Calculated properties

Within r2SCAN, a neutral Pd vacancy (V$_{\mathrm{Pd}}$) (next to 8 Pd and 4 Ti) in Pd$_{6}$MnTi (P4/mmm, no. 123) (32 atoms per supercell) is found to have an electronic density of states near the Fermi level (within about 0.4 eV) of 0.660 states/eV per atom, a spin polarization near the Fermi level of 0.27 %, a net spin magnetic moment per cell of 18.42 μB and a largest local spin magnetic moment μ$_{spin}$ of 4.216 μB.

Within PBEsol, BiSb$_{3}$SeTe$_{5}$ (Imm2, no. 44) is found to have a heat of formation of -0.03 eV/atom.

Cr$_{2}$W$_{6}$V$_{3}$(110) surface (C2/m, no. 12) (12.7 Å thin film) was studied in HSE06, where its vacuum work function equals 4.70 eV.

Within PBEsol+D3, the (100) surface of Cd5SeTe4 (I-4m2) (6.8 Å film) is found to have an electron affinity χ of 3.88 eV.

Within PBEsol, Hg replacing Al (Hg$_{\mathrm{Al}}$) (site 2 of 2) in ordered Ga$_{0.25}$Al$_{0.75}$N (P$\bar{4}$m2, no. 115) (site fraction 1/24) is found to have a net spin magnetic moment per cell of 1 μB and a largest local spin magnetic moment μ$_{spin}$ of 0.136 μB.

Tl$_{2}$NaKO$_{2}$ (Cm, no. 8) was studied in HISS, where its calculated minimum vertical band gap equals 2.703 eV and its orientationally averaged effective hole mass (harmonic average) equals 1.284 m_0.

Within vdW-DF-C09, RhTa$_{2}$Zr$_{2}$(110) surface (I4/mmm, no. 139) (4.7 Å thin film) (remark: doubtful: it includes the strain energy of another functional's geometry) is found to have a surface energy σ of 2.44 J/m^2.

Cu$_{2}$Au$_{3}$ (C2/m, no. 12) was studied in HSE06, where its calculated E$_{g}$ equals 0.00 eV.

When undoped Mg2SiO4 (Pnma) is measured, the optical gap is 8.4 eV (optical absorption and reflectivity). B replacing Si (B$_{\mathrm{Si}}$) in Mg$_{2}$SiO$_{4}$ (P$\bar{3}$m1, no. 164) (site fraction 1/6) was studied in DD-r2SCANH, where its calculated width of the largest electronic gap close to E$_{F}$ equals 5.240 eV, its calculated highest occupied to lowest unoccupied eigenvalue gap equals 3.331 eV, its net spin magnetic moment per cell equals 1 μB and its largest local spin magnetic moment μ$_{spin}$ equals 0.311 μB.

A neutral Ag vacancy (V$_{\mathrm{Ag}}$) in Cu$_{6}$AgNi (Pm, no. 6) (32-atom supercell, referenced to the pure elements) was studied in r2SCAN, where its ΔE$_{f}$ equals 0.51 eV.

Y replacing Hf (Y$_{\mathrm{Hf}}$) in Ru$_{7}$Hf$_{4}$Ge$_{6}$ (Im$\bar{3}$m, no. 229) (site fraction 1/8) was studied in r2SCAN, where its electronic density of states near the Fermi level (within about 0.4 eV) equals 0.494 states/eV per atom.

Within rMS-RPBEl, PdRh$_{2}$Ti$_{3}$(110) surface (P4/mmm, no. 123) (8.2 Å thin film) is found to have a vacuum work function of 4.02 eV.

ordered Sr$_{0.75}$Ca$_{0.25}$S(110) surface (P4/mmm, no. 123) (5.9 Å thin film) was studied in AM05, where its ionization energy equals 4.15 eV.

The (100) surface of Rb2PdH2 (I4/mmm) (10.6 Å film) was studied in PBEsol (remark: doubtful), where its vacuum work function equals 2.39 eV.

Within HSE06, Fe replacing In (Fe$_{\mathrm{In}}$) (next to 2 N) in In$_{5}$NAs$_{4}$ (Imm2, no. 44) (site fraction 1/15) is found to have a net spin magnetic moment per cell of 4.97 μB and a largest local spin magnetic moment μ$_{spin}$ of 3.793 μB.

AlGa$_{4}$N$_{3}$P$_{2}$(100) surface (C2, no. 5) (7.7 Å thin film) was studied in HISS (remark: doubtful: it includes the strain energy of another functional's geometry), where its surface energy σ equals 1.95 J/m^2.

S substituting for N in Ti3Ga2N (P4132) (1 in 4) was studied in HSE06, where its electronic density of states near the Fermi level (within about 0.4 eV) equals 0.404 states/eV per atom.

L12 Co$_{3}$Ti was studied in PBEsol, where its electronic density of states near the Fermi level (within about 0.4 eV) equals 1.377 states/eV per atom, its spin polarization near the Fermi level equals -10.70 % and its largest local spin magnetic moment μ$_{spin}$ equals 0.199 μB.

Zn$_{4}$Ir$_{2}$Ca(101) surface (I4/mmm, no. 139) (12.3 Å thin film) was studied in r2SCAN, where its vacuum work function equals 4.81 eV.

Pt3Al (P4/mbm) was studied in AM05, where its electronic density of states near the Fermi level (within about 0.4 eV) equals 0.545 states/eV per atom.

Within MACE-MPA-0 (machine-learned potential), VCr2Fe6 (Immm) (remark: doubtful: the cell and its end members may not have kept one structure) is found to have an E$_{mix}$ (ref. VCr$_{8}$ and VFe$_{8}$, both I4/mmm) of 54.52 meV/atom.

Within SevenNet-0 (machine-learned potential), Ga$_{2}$MoNb$_{2}$ (P4/mbm, no. 127) is found to have a heat of formation of -0.32 eV/atom.

Within r2SCAN, PbSrBaS$_{4}$ (P2$_{1}$/m, no. 11) is found to have a heat of formation of -1.45 eV/atom.

In$_{2}$AuLa$_{3}$Mg$_{3}$(10$\bar{1}$0) surface (P$\bar{6}$2m, no. 189) (6.6 Å thin film) was studied in r2SCAN (remark: doubtful), where its electronic density of states near the Fermi level (within about 0.2 eV) equals 1.214 states/eV per atom.